Computed values

Ti₂Nb₃CrN₆ in No. 156 | PBEsol | DOS near EF (about ±0.4 eV): 0.445 states/eV per atom | electron spin polarization in an energy window around EF: 2.62 % | largest atomic spin magnetic moment: 1.964 μB
Ti₂NbVO₈ in No. 47 | PBEsol | DOS near EF (about ±0.4 eV): 0.436 states/eV per atom | electron spin polarization in an energy window around EF: 57.96 % | largest atomic spin magnetic moment: 1.245 μB
HfTi₂Zn₂Al₂ in No. 12, (001)-plane biaxial strain: +2.25%, cell clamped out of plane | r2SCAN (remark: doubtful: the average over energy may be far from the value at the Fermi level itself, and can even change the other way) | DOS near EF (about ±0.4 eV): 0.714 states/eV per atom
FeZn3O4 in Amm2, spins up-up-down | r²SCAN-L | DOS near EF (about ±0.4 eV): 0.202 states/eV per atom | electron spin polarization in an energy window around EF: -27.85 % | largest atomic spin magnetic moment: 3.539 μB | total energy with respect to the ferromagnetically initialised state: -1.028 meV per Fe atom
SbSe2 in Pa-3 | r²SCAN+D3(BJ) | DOS near EF (about ±0.4 eV): 0.755 states/eV per atom | relative energy E_rel (reference: C2/m structure): 226.6 meV atom⁻¹
Mo₄Co₂NiAg in No. 25, cell parameters taken from Mo₄Co₂CuNi | HSE06 | DOS near EF (about ±0.4 eV): 0.556 states/eV per atom
TiVSn2S8 in P-3m1, -3.6% biaxial strain in the (0001) plane, other dimensions held | r²SCAN+D3(BJ) | DOS near EF (about ±0.4 eV): 0.222 states/eV per atom | electron spin polarization in an energy window around EF: 67.08 % | largest atomic spin magnetic moment: 1.233 μB
Sr₂NiO₂Cl₂ in No. 139, AFM, alternating (110) planes | r2SCAN | DOS near EF (about ±0.4 eV): 0.488 states/eV per atom | largest atomic spin magnetic moment: 0.000 μB
PbWO₃ in No. 65 | r2SCAN | DOS near EF (about ±0.4 eV): 0.412 states/eV per atom
Gd₂Cu₂S₅ in No. 84 | HSE06 | DOS near EF (about ±0.4 eV): 0.112 states/eV per atom | electron spin polarization in an energy window around EF: 28.46 % | largest atomic spin magnetic moment: 7.008 μB
TaNb2Ni2Al7 in Cm, +3% uniaxial strain along [010], other dimensions held | BEEF-vdW | DOS near EF (about ±0.4 eV): 0.658 states/eV per atom | strain energy per atom: 11.14 meV atom⁻¹ | longitudinal stress in uniaxial tension (+) or compression (−): 7.656 GPa
Ca₂MnO₃Br in No. 129 | r2SCAN (remark: not the ground state) | DOS near EF (about ±0.4 eV): 0.145 states/eV per atom | electron spin polarization in an energy window around EF: 100 % | largest atomic spin magnetic moment: 3.341 μB
perovskite YRuO₃ | r²SCAN+rVV10 | DOS near EF (about ±0.4 eV): 0.366 states/eV per atom | electron spin polarization in an energy window around EF: -74.16 % | largest atomic spin magnetic moment: 0.773 μB; vs experimental value: ordered moment 0.33 μB (for Ru, 1.7 K, neutron powder diffraction)
ZrMoSi in Pnma, +1.5% biaxial strain in the (001) plane, other dimensions held | r2SCAN | DOS near EF (about ±0.4 eV): 0.445 states/eV per atom | strain energy per atom: 9.737 meV atom⁻¹ | average in-plane normal stress (+ tensile, − compressive): 6.167 GPa
Al3B3N4As2 in P3m1, -0.5% biaxial strain in the (0001) plane | r²SCAN+rVV10 | DOS near EF (about ±0.4 eV): 0.093 states/eV per atom | strain energy per atom: 0.730 meV atom⁻¹ | average in-plane normal stress (+ tensile, − compressive): -1.858 GPa
Zn₂Al in No. 71 | PBEsol | DOS near EF (about ±0.4 eV): 0.321 states/eV per atom
W6AgSe8 in R-3 | GFN1-xTB (tight binding) | DOS near EF (about ±0.4 eV): 0.592 states/eV per atom
Ir₅Co in No. 38, 90° spin-spiral state | PBEsol | DOS near EF (about ±0.4 eV): 1.291 states/eV per atom | largest atomic spin magnetic moment: 1.088 μB
Ru4NiCu3Al8 in Amm2, +0.5% biaxial strain in the (010) plane | BEEF-vdW | DOS near EF (about ±0.4 eV): 0.345 states/eV per atom
TaAu₆Ni in No. 123 | WC | DOS near EF (about ±0.4 eV): 1.141 states/eV per atom
Si8Ge3C3Sn2 in Pm, at 3 GPa | LDA | DOS near EF (about ±0.4 eV): 0.122 states/eV per atom
orthorhombic CaVO₃ in No. 62 | r2SCAN | DOS near EF (about ±0.4 eV): 0.368 states/eV per atom | electron spin polarization in an energy window around EF: 92.09 % | largest atomic spin magnetic moment: 1.022 μB
Mg₃Y₃RhCuZn in No. 190, shear strain of +2.25% between the [11̄00] and [112̄0] directions | PBEsol | DOS near EF (about ±0.4 eV): 0.718 states/eV per atom | strain energy per atom: 0.801 meV atom⁻¹ | shear stress: 0.559 GPa
Ti₁₂Cu₃Ni in No. 139, under uniaxial strain of -1% in the [110] direction | HSE06 | DOS near EF (about ±0.4 eV): 0.685 states/eV per atom | strain energy per atom: 0.539 meV atom⁻¹ | longitudinal stress in uniaxial tension (+) or compression (−): -1.185 GPa